K2PdSe2 in #36; PET-OMat-S (machine-learned potential); Voigt–Reuss–Hill shear modulus 10.66 GPa; E_Hill 28.25 GPa; Poisson's ratio from the Hill-averaged bulk and shear moduli 0.325; longitudinal acoustic velocity (polycrystalline average) 3.227 km s⁻¹; aggregate shear-wave velocity VS 1.643 km s⁻¹; Debye temperature from elastic constants 178.8 K
Ti2CoNiSi2 in #160, under biaxial strain of +2% in the (0001) plane; r²SCAN; volume per atom 14.8 Å³ per atom
MnAlSi in Pnma; HSEsol (remark: doubtful); hole effective mass (harmonic mean over directions) 0.999 mₑ
pyrite-type zinc dioxide; PET-OMAD-S (machine-learned potential); volume per atom 9.6 Å³ per atom
Fe4IrAl5 in #123; PET-OMat-S (machine-learned potential); lowest zone-center optical phonon frequency (negative if imaginary) 84.16 1/cm
NbWCu2Al4 in C222, C222 order; r²SCAN; electronic DOS in a window of about ±0.4 eV centered on the Fermi energy 0.556 states/eV per atom; total-energy difference E − E(ordered C2) 1.077 meV per atom
AlNbCN in #187; PET-MAD-S 1.6 (machine-learned potential); lowest zone-center optical phonon frequency (negative if imaginary) 113.2 1/cm
NdCN2F in #63; M05-2X; calculated energy band gap 6.41 eV
HfSi4C4Sn in Cm, +3% biaxial strain in the (001) plane, other dimensions held; r²SCAN; average distance from each atom to its closest neighbor 1.966 Å; distance from silicon to the closest atom in its first coordination shell 1.874 Å; largest Si–ligand distance in the first coordination shell 1.970 Å
Sc2VPO8 in #119, at a pressure of 1.5 GPa; DD-r2SCANH; calculated energy band gap 5.37 eV; vs lab value: ScV0.5P0.5O4 (alloy, I41/amd) at ambient pressure: band gap = 3.46 eV (295 K, diffuse reflectance)
IrCu4Al5 in #12; HSE06; electronic DOS in a window of about ±0.2 eV centered on the Fermi energy 0.228 states/eV per atom
Rb2Sc2As2S in I4/mmm; PBEsol; electronic DOS in a window of about ±0.2 eV centered on the Fermi energy 0.315 states/eV per atom
RuFe3Zn4 in P4/mmm; vdW-DF2; electronic DOS in a window of about ±0.2 eV centered on the Fermi energy 0.831 states/eV per atom; spin polarisation in the vicinity of the Fermi level -59.12 %; largest atomic spin magnetic moment 2.466 Bohr magnetons
D024 TiPt3 in #194; vdW-DF-cx; electronic DOS in a window of about ±0.4 eV centered on the Fermi energy 0.537 states/eV per atom
IrGe in #62; PBEsol; enthalpy of formation -0.34 eV/atom; vs lab value: formation enthalpy = -66.21 kJ/mol (direct synthesis calorimetry)
Ho2CN2O2 in #164, at a pressure of 5 GPa; CAM-B3LYP; calculated energy band gap 8.02 eV
Li14Mn2O9 in #147, under biaxial strain of +2% in the (0001) plane; PBEsol; magnetic moment per atom 0.40 μB/atom
ordered Al0.5In0.5P0.5Sb0.5 in #6; MACE-MPA-0 (machine-learned potential); lowest zone-center optical phonon frequency (negative if imaginary) 40.13 1/cm
KAsTi2O6 in #38, at a pressure of 6 GPa; WC; calculated energy band gap 2.27 eV
Zr4Ru in #166, with the lattice vectors of Ti4Ru; PBEsol; electronic DOS in a window of about ±0.2 eV centered on the Fermi energy 0.713 states/eV per atom
ZnY2GeN4 in #121; HSE06; calculated energy band gap 1.90 eV
ordered Sc2Cd0.5Zn0.5Cu in #166, under biaxial strain of +0.75% in the (0001) plane; HSE06; calculated energy band gap 0.00 eV
Y2Zr6SO in Fm-3m; SevenNet-0 (machine-learned potential) (remark: without LO-TO splitting); highest optical phonon frequency at Γ 373 1/cm
lanthanum chromium oxide (LaCrO3) in #167, under biaxial strain of +3% in the (10-10) plane; mBJ (remark: doubtful); hole effective mass (harmonic mean over directions) 4.767 mₑ
theta-Al2Cu; EAM (force field); volume per atom 14.7 Å³ per atom; vs lab value: volume = 14.96 Å³/atom (diffraction)
Ti2Cu3 in #63; EAM (force field) (remark: doubtful: it relaxed to a cell whose proportions differ from the given one's by over 8%); volume per atom 14.2 Å³ per atom; vs lab value: Ti2Cu3 (I4/mmm): volume = 13.77 Å³/atom (diffraction)
Y2SiWO8 in #82; r²SCAN; CBM effective mass 2.23 mₑ
Bi6Se4S2Te3 in P-1; rev-vdW-DF2; enthalpy of formation -0.31 eV/atom
ScICl in #12; HSE06+D3(BJ); electronic DOS in a window of about ±0.4 eV centered on the Fermi energy 0.558 states/eV per atom
Ca2Ti2SnO8 in C2/m, -1.5% uniaxial strain along [001]; MACE-MPA-0+D3(BJ) (machine-learned potential); volume per atom 13.0 Å³ per atom
LaAgZn2 in Fm-3m; vdW-DF-cx; electronic DOS in a window of about ±0.2 eV centered on the Fermi energy 0.385 states/eV per atom; avg. Fermi velocity vF 4.922 10⁵ m/s; single-crystal elastic constant C11 92.86 GPa; single-crystal elastic constant C12 51.11 GPa; single-crystal elastic constant C44 -35.40 GPa
Sr2AuBiO6 in #12; MACE-MPA-0 (machine-learned potential); Voigt–Reuss–Hill shear modulus 29.43 GPa; E_Hill 78.77 GPa; Poisson's ratio from the Hill-averaged bulk and shear moduli 0.339; longitudinal acoustic velocity (polycrystalline average) 4.111 km s⁻¹; aggregate shear-wave velocity VS 2.031 km s⁻¹; Debye temperature from elastic constants 270.7 K